DFT results

(10-11)-oriented LiCuGe surface (P-6m2) / r2SCAN / surface energy 0.7 J/m²
(110)-oriented InSnF3 surface (Cm) / r2SCAN+rVV10 / surface energy 0.3 J/m²
Li2SrSnSe4 (I-42m) / DD-RSH-CAM with spin-orbit coupling / calculated excess of the least direct gap over the band gap by DD-RSH-CAM 0.00 eV
Nb4BeC2 (Cmcm), (023) surface / r2SCAN / surface energy 2.7 J/m²
(100)-oriented Cu2BeI4 surface (I-42m) / r2SCAN+rVV10 / surface energy 0.3 J/m²
ScGaO3 (Pm-3m) / HSE06 / formation energy -2.1 eV per atom
Hf5AgBi3 (P63/mcm) / r2SCAN / formation energy -0.2 eV per atom
LiCaMgSiN3 (C2/m) / r2SCAN / volume 12 Å³ per atom
Hg2ZnTeSe2 (Cmc21) / r2SCAN+rVV10 / formation energy -0.4 eV per atom
ZrMnSi2 (Immm) / r2SCAN+DMFT at 600 K with a fixed double counting, paramagnetic / paramagnet's gap by DMFT 0.0 eV / largest instantaneous local moment along one axis by DMFT 2.14 μB / paramagnet's largest lasting local moment along one axis by DMFT 1.00 μB
Mg2PN3 (Cmc21) / derived from r2SCAN and from AFQMC on cohesion (with the RPA's size correction) / cohesive energy by AFQMC per volume 0.4316 eV/Å³
Zn2Mo3O8 (P63mc) / r2SCAN+U / volume 11 Å³ per atom; vs measured: volume = 11.03 Å³/atom (293 K, diffraction)
Bi7Ta3O18 (P1) / r2SCAN / bulk modulus 83 GPa
Ti3SiN2 (P63/mmc) / r2SCAN / volume 11 Å³ per atom
Ta2CrOs (Fm-3m) / r2SCAN / shear modulus 131 GPa / Young's modulus 339 GPa
skutterudite NiSb3 / r2SCAN / bulk modulus 80 GPa
MnCoAl2 (I4/mmm) / r2SCAN / shear modulus 84 GPa / Young's modulus 209 GPa
(110)-oriented TaCu3 surface (P4/mmm) / r2SCAN / surface energy 2.1 J/m²
CoAsS (Pca21) / r2SCAN / calculated least direct gap 1.40 eV
SnI2Cl2 (C2/c), (201) surface / r2SCAN+rVV10 / surface energy 0.1 J/m²
Ti4TaN4 (I4/m) / r2SCAN / formation energy -1.7 eV per atom
Pb2TiO(SeO3)2ClF (P21) / HSE06 / calculated least direct gap 3.78 eV; vs measured: band gap = 3.34 eV (monoclinic)
Ti3CSb (Imma) / r2SCAN / magnetic moment 0.0 μB per atom
Ti3TlC (Pm-3m), double counting: fixed, bands: pbesol, kelvin: 600 / PBEsol+DMFT at 600 K with a fixed double counting / magnetic ions' share of the states at the poorer edge of the gap by DMFT, taken as 0 if there is no gap or a wide band sets it 0.00 %
SrMg2N2 (P-3m1) / r2SCAN+rVV10 / formation energy -0.9 eV per atom
Al2GeTe (I-42d) / r2SCAN+rVV10 / bulk modulus 57 GPa
Mg2Cd2TeSe3 (C2) / r2SCAN+rVV10 / density 4.61 g/cm³ / energy above competing phases 49 meV/atom / cohesive energy 3.11 eV/atom
Mn3Ga2O8 (C2/m) / r2SCAN / calculated band gap 0.6 eV
(211)-oriented L10 TiGa surface (P4/mmm) / r2SCAN / surface energy 1.8 J/m²
KSrCl3 (R-3) / r2SCAN+rVV10 / volume 33 Å³ per atom
Ti3NbIn2C2 (P3m1) / r2SCAN / calculated band gap 0.0 eV
Ti4NbN4 (I4/m) / r2SCAN / shear modulus 154 GPa / Young's modulus 388 GPa